Simulation summary

We ran r2SCAN+SOC on HfZr6In (space group Amm2, #38) (uniaxially strained by -1.6% along [001]) and found that its calculated band gap is 0.00 eV. When Sn2GePb (space group P-6m2, #187) ((10-10) plane strained biaxially by +1.6%, remaining dimensions unchanged) is calculated with r²SCAN, the mean distance to the closest neighbouring atom is 2.747 Å, the shortest bond length from Pb to its first coordination sphere is 2.882 Å and the longest Pb–X distance (X = first-shell neighbor) is 3.028 Å. We ran rev-vdW-DF2 on HfWSe2Te2 (space group P3m1, #156) (at 1.5 GPa) and found that its mean density of states in a window of roughly ±0.2 eV centred on E_F is 0.306 states/eV per atom. When As2S3 (space group P-1) (+1% biaxial strain in the (001) plane) is calculated with rev-vdW-DF2, the atomic volume is 24.7 Å³/atom. When unstrained As2S3 (P-1) is measured, the volume is 24.42 Å³/atom (diffraction). When Fe2AlB2 MAB phase (uniaxially strained by +1.2% along [100]) is calculated with SCAN, the magnetic moment is 0.60 Bohr magnetons per atom. Experimentally, unstrained Fe2AlB2 (orthorhombic Fe2AlB2 type, Cmmm) has a saturation moment per atom of 0.5 μB (powder, SQUID magnetometry). When HfFe5 (space group F-43m, #216) is calculated with PET-OMat-S (machine-learned potential), the enthalpy of formation is -0.13 eV per atom. We ran LDA on La2MnCuSi4 (space group Amm2, #38) (remark: doubtful: it includes the strain energy of another functional's geometry) and found that its enthalpy of formation is -0.59 eV per atom. We ran LDA on Nb5CuAl4 (space group P4/mmm) (+1.6% biaxial strain in the (110) plane, other dimensions held) and found that its mean density of states in a window of roughly ±0.2 eV centred on E_F is 0.620 states/eV per atom. We ran HSE06 on AgCo4Ni3 (space group P3m1, #156) (remark: doubtful: the cell isn't fully relaxed) and found that its atomic volume is 12.5 Å³/atom. We ran PBEsol on La2NiLiSi4 (space group Amm2, #38) and found that its enthalpy of formation is -0.73 eV per atom. We ran PET-MAD-S 1.6 (machine-learned potential) on In4BSb5 (space group R-3m, #166) and found that its atomic volume is 25.5 Å³/atom. When Zn2BiSbO6 (space group R-3, #148) is calculated with mBJ, the lowest photon energy hν with α ≥ 10 μm⁻¹ is 4.008 eV, the 589 nm reflectivity is 11.53 %, the 589 nm refractive index is 2.028, the imaginary part of the refractive index at 589 nm is 0.000, the 193 nm refractive index is 2.136 and the imaginary part of the refractive index at 193 nm is 1.007. We ran rev-vdW-DF2 on La2PbI2 (space group R-3m, #166) (+0.5% equibiaxial strain in (001)) and found that its lowest photon energy hν with α ≥ 10 μm⁻¹ is 0.570 eV, its 589 nm reflectivity is 28.28 %, its 589 nm refractive index is 2.482, its imaginary part of the refractive index at 589 nm is 1.311, its 193 nm refractive index is 1.059 and its imaginary part of the refractive index at 193 nm is 1.812. We ran HSE12s on chalcopyrite CdGeAs2 and found that its calculated minimum vertical band gap is 0.561 eV. In the lab, it shows a band gap of 0.53 eV (chalcopyrite, 298 K). We ran MACE-MPA-0 (machine-learned potential) on ordered Mg0.25Cd0.75Te0.25Se0.75 (space group R3m, #160) and found that its incompressibility is 38 GPa. We ran r²SCAN on Ca2CrVO6 (space group C2/m, #12) and found that its D_calc is 4.330 g/cc, its mean distance to the closest neighbouring atom is 1.973 Å, its lattice parameter a is 9.199 Å, its lattice constant b is 5.326 Å, its c is 5.368 Å and its angle β between the conventional lattice vectors a and c is 125.5 deg. When Co2B (space group I4/mcm, #140) (+1.2% equibiaxial strain in (001)) is calculated with r²SCAN, the magnetic moment is 0.90 Bohr magnetons per atom. Measurements on unstrained Co2B (I4/mcm) find a saturation moment per atom of 0.507 μB (printed per 3d atom). We ran HSE06 on Pd5PbAs (space group P4/mmm, #123) (keeping the Pd5PbP lattice) and found that its mean density of states in a window of roughly ±0.2 eV centred on E_F is 0.266 states/eV per atom. We ran SevenNet-0 (machine-learned potential) on Nb2Cr4Mo3 (space group P-3m1, #164) and found that its shear modulus (VRH average) is 18.30 GPa, its Young's modulus (Voigt–Reuss–Hill average) is 53.50 GPa, its C11 is 256.6 GPa, its C12 is 220.1 GPa, its C13 is 222.4 GPa and its C33 is 245.9 GPa. We ran PET-OMat-S (machine-learned potential) on MnTiVTe4 (space group Cm, #8) (remark: not the ground state) and found that its shear modulus (VRH average) is 25.42 GPa, its Young's modulus (Voigt–Reuss–Hill average) is 61.79 GPa, its Poisson's ratio ν_H in the Hill approximation is 0.215, its speed of sound (longitudinal, polycrystalline) is 3.310 km s⁻¹, its speed of sound (shear waves, polycrystal) is 1.993 km s⁻¹ and its Debye temperature derived from elastic moduli is 225.6 K. When Ga2AlB2N5 (space group R3m) is calculated with LAK, the average electron effective mass is 0.44 m₀. When Ba3RuFe2Se9 (space group P-3m1, #164) is calculated with PBEsol, the magnetic moment is 0.62 Bohr magnetons per atom. When Pt2Ni3Al5 (space group C2/m) (-1.5% biaxial strain in the (001) plane) is calculated with PBEsol, the calculated band gap is 0.00 eV. We ran HSE06+D3 on C16H28N2S2Zn (space group C2) and found that its D_calc is 1.358 g/cc, its mean distance to the closest neighbouring atom is 1.163 Å, its lattice parameter a is 21.75 Å, its lattice constant b is 6.253 Å, its c is 17.24 Å and its angle β between the conventional lattice vectors a and c is 127.9 deg.